Simulation summary

Crystal & Space group & System & Theory & Volume [Å³ per atom] & observed \\
\hline
TaNbAu$_8$Ag$_2$ & P4/mmm, tetragonal & +0.75% uniaxial strain along [001] & GGA-PBEsol & 17 & - \\
Cs$_4$TlAs$_3$ & Pmm2, orthorhombic & - & PET-MAD-S 1.6 (machine-learned potential) & 41 & - \\
TaRh2Al5 & I4/mmm & - & r²SCAN & 15 & - \\
Ga2SSe2 & P-3m1 & - & r2SCAN+D3(BJ) & 21 & - \\
H$_8$NC$_3$Cl & P2$_1$/c, monoclinic & +1.2% uniaxial strain along [010] & r²SCAN & 10 & unstrained H8NC3Cl (P21/c): volume = 9.42 Å³/atom (296 K, diffraction) \\
Cd$_4$SnO$_5$ & R3m, rhombohedral & at 8 GPa & GGA-PBEsol & 15 & - \\
MoPd$_3$ & P6$_3$/mmc, hexagonal & - & HSE & 15 & - \\
GaAl$_6$Sb$_4$As$_3$ & R3m, rhombohedral & - & r²SCAN & 27 & - \\
AgSbS2 & Pnma & - & MACE-MPA-0+D3(BJ) (machine-learned potential) & 23 & AgSbS2 (C2/c): volume = 23.17 Å³/atom (diffraction) \\
Ir4HgGa3 & P4/mmm & - & r²SCAN & 15 & - \\
SrZnC$_2$O$_6$ & R$\bar{3}$, rhombohedral & - & GGA-PBEsol & 11 & - \\
BeZnPb$_2$As$_4$ & P1, triclinic & - & GGA-PBEsol & 25 & - \\